DFT results

SCAN+rVV10 gives CaSrSeTe (space group R3m) an electron band mass of 0.37 m_e.

DFT-LDA gives TiNbMoAl (space group P4mm) (+5.4% shear strain between [001] and [110]) a N(E) within ~0.2 eV of EF of 0.472 states/eV per atom, a Fermi-surface average of vF of 3.044 10⁵ m/s, a strain energy per atom of 11.47 meV per atom and a σ_shear of 4.271 GPa.

DFT (PBEsol) gives ZrTiCu2Si4 (space group P4mm) (remark: without LO-TO splitting) a highest phonon wavenumber at q = 0 (without LO–TO splitting) of 371 cm-1.

HSE06 hybrid DFT predicts that LuMo₅ (space group P4/mmm) (+1% uniaxial strain along [100]) (remark: without LO-TO splitting) has a highest phonon wavenumber at q = 0 (without LO–TO splitting) of 277 cm-1.

PET-OMat-S (machine-learned potential) predicts that W2IrNi (space group Pmm2) (+3% uniaxial strain along [100]) has a min. optical phonon freq. at Γ (imag. as negative) of 77.93 cm-1.

WC gives Mg₄PbSiO₈ (space group P3m1) a theoretical minimum vertical band gap of 2.011 eV.

PET-MAD-S 1.6 (machine-learned potential) gives Sc₂RuIn (space group P4/mmm) a cell volume per atom of 19.2 Å³ per atom. In the lab, it shows a volume of 19.23 Å³/atom (293 K, diffraction).

TASK gives AgSnBr₃ (space group P1) an electron band mass of 0.53 m_e.

DFT-LDA gives ditungsten nitride (space group R3̄m) (at 8 GPa) a cell volume per atom of 11.5 Å³ per atom.

r2SCAN meta-GGA predicts that Ag₂GeS₂Te (space group Cmc2₁) (+4.5% shear strain between [010] and [001]) has a min. optical phonon freq. at Γ (imag. as negative) of 24.42 cm-1.

SG4 gives ordered Cs₀.₅Li₂.₅Bi (space group P3m1) (remark: without LO-TO splitting) a highest phonon wavenumber at q = 0 (without LO–TO splitting) of 435 cm-1.

DFT-LDA predicts that ScAuAg₂ (space group P4mm) has a N(E) within ~0.2 eV of EF of 0.429 states/eV per atom and a Fermi-surface average of vF of 5.707 10⁵ m/s.

SevenNet-0+D3(BJ) (machine-learned potential) predicts that BiSb₃STe₅ (space group Pm) (+2.4% uniaxial strain along [001], other dimensions held) (remark: without LO-TO splitting) has a highest phonon wavenumber at q = 0 (without LO–TO splitting) of 170 cm-1.

r2SCAN+SOC gives RhAl₇ (space group P4/mmm) a cell volume per atom of 15.1 Å³ per atom.

HISS gives TiCu₂Al (space group Fm3̄m) a theoretical electronic band gap of 0.00 eV.

DFT-LDA predicts that MoNi₂ (space group Fd3̄m) (on the lattice of NbNi2) has a net spin moment of 0.00 μ_B/atom.

LAK predicts that RbCdYBr₃Cl₃ (space group P1) (remark: doubtful: it includes the strain energy of another functional's geometry) has a ΔHf of -2.09 eV/atom.

PET-OMAD-S (machine-learned potential) gives Ag2HgHfSTe3 (space group Cm) a ΔHf of -0.29 eV/atom.

r2SCAN meta-GGA predicts that Rb₂K₃AgO₂Te (space group Pmm2) (+1% biaxial strain in the (100) plane) (remark: without LO-TO splitting) has a highest phonon wavenumber at q = 0 (without LO–TO splitting) of 524 cm-1.

PET-MAD-S 1.6 (machine-learned potential) predicts that Al4NP2As (space group P-4m2) has a min. optical phonon freq. at Γ (imag. as negative) of 101.8 cm-1.

DFT-LDA predicts that InGa3AsSb3 (space group R3m) (remark: doubtful: it includes the strain energy of another functional's geometry) has a ΔHf of -0.10 eV/atom.

DFT (PBEsol) predicts that LiPbSb (space group F4̄3m) (remark: doubtful: the cell is unstable against strain in DFT) has a c11 of 37.87 GPa, a c12 of 31.19 GPa and a c44 of -5.90 GPa.

DFT (PBEsol) gives BaVF6 (space group R-3m) a theoretical electronic band gap of 0.00 eV.

HSE06 hybrid DFT gives Li2MgGeTe4 (space group I-4) a theoretical electronic band gap of 1.94 eV.